tetragonal tungsten disilicide, (001) slab, t_film = 3.9 Å / r²SCAN+SOC (remark: doubtful: it includes the strain energy of another functional's geometry) / surface energy 2.57 J/m2
Tl3AlGa2Se5Te [Cm] / HSE06@PBE / calculated band gap 0.86 eV
PdNiSi [P31m], Si_Ni (q = 0), 27-atom cell, chemical potentials of the pure elements / LDA / formation energy 2.51 eV
indium(III) nitride [F-43m] / PBE0 / calculated band gap 1.06 eV; vs measured: band gap 0.61 eV (zincblende, direct)
PdSeS [Pca21], (010) surface, 11.4 Å film / r2SCAN (remark: doubtful: it includes the strain energy of another functional's geometry) / surface energy 0.61 J/m2
α-cristobalite SiO2 [P41212] / non-SCC DFTB (tight binding) / volume 13.5 Å³/atom; vs measured: volume 14.35 Å³/atom (diffraction)
PtCuAl4 [P4/mmm], (101) slab, t_film = 13.4 Å / PET-MAD-S 1.6 (machine-learned potential) / surface energy 1.22 J/m2
WSSe [R3m], ultrathin sheet, 3-layer slab / vdW-DF-cx / calculated band gap 0.31 eV; vs measured: WSSe (R3m): optical gap 1.84 eV (film, 1 layer, photoluminescence band centre)
CaCo2Ge2 [I4/mmm] / PBE / volume 16.4 Å³/atom
Al2PAs [R3m], neutral As vacancy, under +4.5% of biaxial strain in the (0001) plane ({111} on the underlying cubic axes), 28-atom cell / r²SCAN+D3(BJ) / net spin moment of the cell 1 μB / largest spin moment on one atom 0.067 μB
HfTiGeSi3 [C2], (100) slab, t_film = 8.6 Å / r2SCAN / density of states within about 0.2 eV of the Fermi level 0.443 states/eV per atom
beta-silicon nitride, (0001) slab, t_film = 7.3 Å / r²SCAN+rVV10 / calculated band gap 2.27 eV; vs measured: bulk Si3N4 (amorphous): band gap 5.0 eV (298 K)
MgZnO2 [R3m], (11-20) slab, t_film = 4.9 Å / PBE / calculated smallest direct gap 2.189 eV; vs measured: MgZnO2 (alloy, P63mc): band gap 4.5 eV (film)
Ge3Si2C [P3m1], Ga_Si (site 1 of 2), 1/8 substitution / PBE (remark: doubtful) / mean distance from the doped site to its 4 nearest neighbours 2.358 Å
Mg5ZnO6 [Cmmm] / PBEsol+D3(BJ) (remark: doubtful: it includes the strain energy of another functional's geometry) / formation energy -2.65 eV/atom
InGaAsSb [P3m1], (11-20) surface, 4.3 Å film / B3LYP / calculated smallest direct gap 2.476 eV
Hf2ZrSnO8 [I-42m] / PBE / hole mass (harmonic mean over directions) 1.583 m_e / highest zone-centre vibration of the computed cell 689.0 cm⁻¹
Ba3Ac [P63/mmc], v_Ba (q = 0), supercell of 24 atoms / r2SCAN / density of states within about 0.4 eV of the Fermi level 1.766 states/eV per atom
Ag3Zn [C2/m], (010) slab, t_film = 4.3 Å / LDA / surface energy 1.35 J/m2
fcc iridium [Fm-3m], O_i (q = 0), supercell of 27 atoms / PBEsol / largest shift of a host atom 0.177 Å
AgCu3O2 [Cmce] / LDA (remark: without LO-TO splitting) / highest zone-center phonon frequency 691 cm-1
diaspore (HAlO2) [Pnma], (010) slab, t_film = 5.7 Å / PBE / electron affinity 2.85 eV
Ge2SnSi3N8 [C2] / PBEsol / energy of mixing from GeSi2N4 and GeSn2N4 in the I-42d structure 57.93 meV/atom
BZO [I4/mcm], v_Ba (q = 0), supercell of 30 atoms / PBE+rVV10L (remark: doubtful: the moment doesn't fit the electron count, so bands are partly filled on this k-mesh) / net spin moment of the cell 1.824 μB / largest spin moment on one atom 0.113 μB
NbMoN2 [P-6m2] / PET-MAD-S 1.6 (machine-learned potential) (remark: without LO-TO splitting) / highest zone-center phonon frequency 631 cm-1
AuCu3Sn4 [P2/m], v_Au (q = 0), supercell of 32 atoms / r2SCAN / density of states within about 0.4 eV of the Fermi level 0.331 states/eV per atom
TiZrNTe2 [R3m], ultrathin sheet, layer count 1 / PBE+D3(BJ) / formation energy -1.03 eV/atom
InGa5N6 [P31m], (10-10) surface, 4.9 Å film / PET-OMat-S (machine-learned potential) / surface energy 1.62 J/m2
AlGa3N2P2 [P3m1], neutral P vacancy (next to 3 Al and 1 Ga), under +2.4% of biaxial strain in the (0001) plane, 32-atom cell, from the pure elements / LDA (remark: doubtful: it includes the strain energy of another functional's geometry) / formation energy 2.77 eV
2H-molybdenum diselenide, Li_i (q = 0), 24-atom cell, Se-rich growth conditions / MACE-MPA-0 (machine-learned potential) (remark: doubtful: it includes the strain energy of another functional's geometry) / formation energy -0.90 eV
Al3As2Bi [I-4m2], (100) slab, t_film = 4.2 Å / LAK / electron affinity 3.38 eV
CoAl4 [R-3m], (10-11) slab, t_film = 4.9 Å / PBE / calculated band gap 0.00 eV